Calculated properties

formula & symmetry & case & expt. & functional & remark & result \\
\hline
K$_{2}$ZnGeH(SH)S$_{3}$ & P$\bar{1}$, triclinic & - & - & HSE & - & calculated band gap 4.12 eV \\
Sc$_{2}$MnOs$_{3}$ & P6$_{3}$/mmc, hexagonal & - & - & r²SCAN & - & bulk elastic modulus 199 GPa \\
SrBi$_{2}$Te$_{4}$ & R$\bar{3}$m, rhombohedral & - & - & HSE & - & calculated smallest direct band-gap energy E$_{g}$,dir 1.12 eV; bandgap calculated with spin–orbit coupling (SOC) 0.08 eV \\
SrIr$_{2}$O$_{6}$ & P$\bar{3}$1m, trigonal & (2$\bar{1}$$\bar{1}$4) face & - & r²SCAN & - & surface formation energy 0.92 J/m2 \\
Mn5Ga6 & C2/m & (100) surface & - & r²SCAN & on (100), O next to Ga and Mn, H to Mn & r2SCAN dissociative adsorption energy of H$_{2}$O (adjacent fragments) -0.54 eV \\
Ag$_{2}$ZnSiSe$_{4}$ & Pmn2$_{1}$, orthorhombic & - & - & HSE & - & calculated band gap 1.57 eV \\
W4Co2C & Fd-3m & (111) surface & - & r²SCAN & - & surface formation energy 2.86 J/m2 \\
NaCu$_{3}$Sb$_{2}$ & C2/m, monoclinic & - & - & r²SCAN & - & elastic shear modulus 15 GPa; Young modulus 40 GPa \\
orthorhombic thulium chromite & - & - & - & r2SCAN+U+rVV10 & - & m$_{h}$* along the lightest direction 3.36 m0; effective hole mass m$_{h}$* along the direction of largest mass 4.03 m0; splitting between the spin-up and spin-down valence band maxima 0.00 eV; vertical energy spacing from the valence band edge to the next band below 0.22 eV \\
NaAlTe2 & I4/mcm & (110) surface, atoms: as cut & - & r2SCAN+rVV10 & - & ionization potential (semilocal DFT) 2.92 eV; χ (semilocal DFT) 1.18 eV \\
YHf3N4 & P63/mmc & - & - & r²SCAN & - & elongation of the Wulff shape 1.16; Wulff shape flatness 1; proportion of the equilibrium particle surface occupied by the dominant facet type 37 %; weighted surface energy of the Wulff shape 1.955 J/m2; E$_{form}$ (5 nm NP) -1.720 eV atom⁻¹; particle sphericity from the Wulff construction 0.94 \\
L12 Ag$_{3}$In & - & - & volume 17.79 Å³/atom (diffraction) & r²SCAN & - & average volume per atom 18.4 Å^3/atom \\
Mn4RuSi3 & P-31m & - & - & r²SCAN & - & minimum anti-site pair energy -0.03 eV \\
Li$_{3}$Sc$_{5}$Te$_{8}$ & R$\bar{3}$m, rhombohedral & (01$\bar{1}$5) face & - & r2SCAN+rVV10 & - & surface formation energy 0.65 J/m2 \\
La$_{16}$Ni$_{7}$MnIr$_{8}$O$_{48}$ & P$\bar{1}$, triclinic & - & - & r2SCAN+U & - & bulk elastic modulus 165 GPa \\
YNaI4 & P2/c, monoclinic & - & - & an estimate of Ce³⁺'s light (r2SCAN+U ΔSCF and a learned potential's force constants, scaled to measurement) & - & estimated Ce³⁺ 5d→4f emission energy 3.02 eV \\